crystal	symmetry	system	functional	remark	result	expt.
Ag$_2$SnTe$_3$	Cmc2$_1$	-	HSE	-	calculated minimum direct energy gap 0.622 eV	-
MgCd$_2$S$_2$Se	I-4m2	-	DFT-LDA	-	atomic volume 24.1 A^3/atom	-
AuCd$_2$AlS$_4$	I-42m	-	AM05	-	hole effective mass (harmonic mean over directions) 0.490 m_0	-
TaBiV$_2$O$_{10}$	Amm2	-	GW (G0W0@r²SCAN)	-	calculated minimum direct energy gap 2.466 eV	-
RhNiP	F-43m	-	r²SCAN	-	atomic volume 12.9 A^3/atom	-
AgAlO2	Pna21	-1.2% biaxial strain in the (001) plane	r²SCAN	-	energy relative to the unstrained structure 1.710 meV per atom; half-trace of the in-plane stress tensor (compression negative) -1.863 GPa	-
CaNi$_3$Al$_2$	P6/mmm	under an applied pressure of 2 GPa	GGA-PBEsol	-	atomic volume 14.5 A^3/atom	-
Ti$_3$Pd	Cmcm	-	r²SCAN	-	atomic volume 16.3 A^3/atom	-
double perovskite Ba$_2$ZnWO$_6$	-	-	PET-OMAD-S+D3(BJ) (machine-learned potential)	-	atomic volume 13.0 A^3/atom	volume 13.37 Å³/atom (diffraction)
BeCuSb	R-3m	-	PET-OMAD-S (machine-learned potential)	-	elastic modulus C$_{11}$ 81.16 GPa; elastic modulus C$_{12}$ 95.53 GPa; elastic modulus C$_{13}$ 8.71 GPa; elastic modulus C$_{33}$ 76.93 GPa; elastic modulus C$_{44}$ 6.76 GPa	-
CuAuF$_4$	C2/m	-	r²SCAN+D3(BJ)	doubtful: two programs disagree under rVV10	maximum local spin moment 0.684 μ_B; alloy formation enthalpy from the Cmce parent compounds AuF$_2$ and CuF$_2$ -0.161 meV per atom	-
K3GeSe3	C2/m	-1.2% biaxial strain in the (010) plane	r²SCAN	-	atomic volume 31.2 A^3/atom	-
CaNiCuSi$_2$	I-4m2	-	GGA-PBEsol	-	resistivity ρ at 300 K 12.8 μΩ-cm	-
CuZnGaSe$_3$	Cm	-	HISS	-	calculated E$_g$ 1.71 eV	-
MgHgTe2	I-42d	-	r²SCAN	-	calculated minimum direct energy gap 1.236 eV	-
ScLiSSe	R3m	-	r²SCANh	-	calculated minimum direct energy gap 3.153 eV	-